First-principles data

| Compound | Symmetry | System | experiment | Method | Remark | Result |
|---|---|---|---|---|---|---|
| BAl4P4As | I-4 | - | - | GGA-PBEsol | - | average electron effective mass 0.32 m_0 |
| chalcopyrite copper indium ditelluride | - | -0.75% uniaxial strain along [001] | unstrained CuInTe2 (I-42d): volume = 29.33 Å³/atom (diffraction) | r²SCAN | - | V/N 30 Å³ per atom |
| CsAlTe2 | Immm | at 4 GPa | - | HSE06 | - | calculated lowest direct band-gap energy E_dir 2.487 eV |
| diindium selenide (In2Se) | P-3m1 | - | - | LDA (VWN) | doubtful | average band velocity magnitude at E_F 7.503 10⁵ m/s |
| Zr3Ta3Ir2 | Pmm2 | - | - | GGA-PBEsol | - | formation enthalpy -0.4 eV/atom |
| SrCF | C2/m | - | - | GLLB-SC | - | average electron effective mass 1.01 m_0 |
| Y2VNiO6 | R-3 | - | - | r²SCAN | doubtful | V/N 11 Å³ per atom |
| PbSiGe6 | I-4 | -0.75% biaxial strain in the (110) plane | - | PET-MAD-S 1.6 (machine-learned potential) | - | V/N 24 Å³ per atom |
| L12 Ni3Ge | Pm-3m | - | C44 = 103 GPa (single crystal) | LDA | - | elastic constant C44 125.8 GPa; Hill-averaged Poisson ratio 0.312; polycrystalline longitudinal sound velocity 6.280 km s⁻¹; v_t (polycrystal) 3.281 km s⁻¹; θ_D from elastic constants 497.7 K |
| ordered Ge0.75Si0.25 | P21/m | - | - | MS2 | - | calculated band gap E_g 0.4 eV |
| ordered HgSe0.5Te0.5 | P-4m2 | P-4m2 order with 67% unlike pairs | - | Stillinger-Weber (force field) | - | relative energy taking the P-4m2 atomic ordering with 33% unlike-species pairs as zero -0.609 meV atom⁻¹ |
| Y2Pd2Co | Immm | at 15 GPa | - | AM05 | - | N(E) within ~0.2 eV of E_F 0.847 states/eV per atom |
| ordered Cd0.125Mg0.875S0.75Se0.25 | P3m1 | +3% biaxial strain in the (0001) plane | - | MS0 | - | average electron effective mass 0.33 m_0 |
| MgHCl | P63/mmc | - | - | r²SCAN | - | lattice parameter along the a axis 4.374 Å; c 7.087 Å; calculated density 1.718 g/cm^3; average distance from each atom to its closest neighbor 2.023 Å; shortest H nearest-neighbour distance 1.772 Å; longest H–neighbour distance in the first coordination sphere 1.772 Å |
| silicon(IV) selenide (SiSe2) | P-3m1 | - | - | PBEsol+D3(BJ) | - | calculated lowest direct band-gap energy E_dir 1.181 eV |
| ErSBr | Pmmn | - | - | LDA+U | - | highest spin magnetic moment among all atomic sites 2.942 μ_B |
| Nb6Cu7 | R-3m | - | - | LDA | - | N(E) within ~0.4 eV of E_F 0.994 states/eV per atom |
| AlB2-type CrB2 | P6/mmm | +2% biaxial strain in the (0001) plane, other dimensions held | unstrained CrB2 (hexagonal C32 (AlB2-type), P6/mmm): ordered moment = 0.5 μB (single crystal, for Cr, neutron scattering) | vdW-DF2 | - | N(E) within ~0.2 eV of E_F 0.762 states/eV per atom; average band velocity magnitude at E_F 2.776 10⁵ m/s; electron spin polarization in an energy window around E_F 44.19 %; highest spin magnetic moment among all atomic sites 1.447 μ_B |
| Ag3Co3Al | R3m | spins ferromagnetic | - | r²SCAN | - | net magnetization 0.7 μB/atom |
| SnGe4Se4Te | R3m | - | - | optPBE-vdW | - | V/N 26 Å³ per atom |
| Bi2FeScO6 | P4/mmm | - | - | GGA-PBEsol | - | V/N 12 Å³ per atom |
| Ti4NiRh | P4/mmm | -3% biaxial strain in the (001) plane, other dimensions held | - | GGA-PBEsol | doubtful: the average over energy may be far from the value at the Fermi level itself, and can even change the other way | N(E) within ~0.2 eV of E_F 0.628 states/eV per atom |
| Zr4Ir2Co | R-3m | -1% biaxial strain in the (0001) plane | - | GGA-PBEsol | - | N(E) within ~0.2 eV of E_F 0.718 states/eV per atom; electron spin polarization in an energy window around E_F 20.49 %; highest spin magnetic moment among all atomic sites 0.874 μ_B; total energy per atom referenced to zero strain 1.819 meV atom⁻¹; average in-plane stress (tensile positive) -1.489 GPa |
| ordered Mg0.2Hg0.8S | P3m1 | -3% uniaxial strain along [1-100] | - | r²SCAN | - | lattice parameter along the a axis 4.089 Å; c 34.09 Å; calculated density 6.494 g/cm^3; average distance from each atom to its closest neighbor 2.530 Å; shortest Mg nearest-neighbour distance 2.442 Å; longest Mg–neighbour distance in the first coordination sphere 2.496 Å |